Calculated properties

[MS2] sodium hydride (NaH) [Fm-3m, #225]: calculated electronic band gap = 4.31 eV
[B3LYP] beryllium telluride (BeTe) [F-43m, #216], structure relaxed at the r²SCAN level: calculated electronic band gap = 3.35 eV [experiment: band gap 2.8 eV (zinc blende, 300 K, indirect, optical reflection)]
[LDA] SrB6 [Pm-3m]: calculated electronic band gap = 0.00 eV [experiment: band gap 1.15 eV (cubic hexaboride, single crystal, ARPES)]
[G0W0@HSE06] sodium trihydrogen selenite (NaH3Se2O6) [P2_1/c, #14], structure relaxed at the r²SCAN level: calculated electronic band gap = 7.78 eV [experiment: optical gap 4.9 eV (single crystal, 298 K, approximate value, optical absorption edge)]